Calculated properties

At the r2SCAN+rVV10 level, Cu16Mg8Ge7IrTe32 (#5) shows a density of 5.58 g/cm³, an energy above competing phases of 76 meV/atom, a cohesive energy of 3.36 eV/atom and a states at Fermi level of 0.00 per eV per atom. According to DFT-HSE06, AgGaSeS (#9) has a volume of 23 Å³/atom. According to r2SCAN+rVV10, Y7ScO12 (#15) has an elongation of the equilibrium shape of 1.01, a flatness of the equilibrium shape of 1.01, a share of the equilibrium shape on its main form of face of 50 %, a mean surface energy of the equilibrium shape of 1.22 J/m², a formation energy of a 5 nm particle of -3.753 eV per atom and a sphericity of the equilibrium shape of 0.849. At the DFT-r2SCAN level, the (11-21) surface of HoMgGe (P-62m) shows a surface energy of 0.9 J/m2. According to DFT-r2SCAN, BaIrZn2 (#63) has a net magnetic moment of 0.0 μB/atom. At the r2SCAN+rVV10 level, Cu2BeSnTe4 (#121) shows a formation energy of -0.2 eV/atom. According to r2SCAN+rVV10, a (010) slab of K2Zn5As4 (#63) has a surface energy of 0.6 J/m2. Experiment gives Lu2NiMnO6 (P21/c) a saturation moment per atom of 0.52 μB (2.5 K, magnetometry). According to r2SCAN+U, Lu2NiMnO6 (#14) has a net magnetic moment of 0.5 μB/atom.